DFT results

At the DFT-HSE06 level, praseodymium cobalt titanium oxide (Pr2CoTiO6) (Fm-3m) (remark: doubtful: the run may have ended in a false, metastable or unconverged electronic or spin state) shows a largest on-site spin moment of 2.213 μ_B. According to DFT-r2SCAN, cesium vanadium bromide (CsVBr3) (P63/mmc) (FM) has a largest on-site spin moment of 2.643 μ_B. When CsVBr3 (P63/mmc) is measured, the ordered moment is 1.87 μB (for V, neutron diffraction). According to PBE0, lanthanum bismuth iron oxide (LaBi2FeO6) (R3) has a largest on-site spin moment of 4.194 μ_B. At the DFT-r2SCAN level, rhenium chromium oxide (ReCr2O6) (P42/mnm) shows a largest on-site spin moment of 2.910 μ_B. When it is measured, the ordered moment is 1.63 μB (for Cr, 2 K, neutron powder diffraction). According to PBE+D3(BJ), tantalum tungsten rhenium selenide (TaW2ReSe8) (Pmm2) (+1.6% [001] uniaxial strain, lateral dimensions fixed) (remark: doubtful) has a largest on-site spin moment of 0.097 μ_B. According to DFT-PBE, strontium manganese phosphide (SrMn2P4) (Fddd) has a largest on-site spin moment of 0.190 μ_B. According to WC, cubic perovskite LaCoO3 (under 7.5 GPa) (remark: doubtful) has a largest on-site spin moment of 1.320 μ_B. At the DFT (LDA) level, lead ruthenium niobium oxide (Pb2RuNbO6) (P4/mcc) shows a largest on-site spin moment of 0.373 μ_B. At the PBE+U level, Cd7NiO8 (Cm) shows a largest on-site spin moment of 1.810 μ_B. At the DFT-r2SCAN level, Ru4GeSi (P-6m2) (under 6 GPa) (remark: doubtful) shows a largest on-site spin moment of 1.015 μ_B. At the DFT-r2SCAN level, CsFe2P6O18 (Cm) shows a largest on-site spin moment of 4.010 μ_B. At the DFT-r2SCAN level, Ba2VTeO6 (R-3m) shows a largest on-site spin moment of 2.550 μ_B.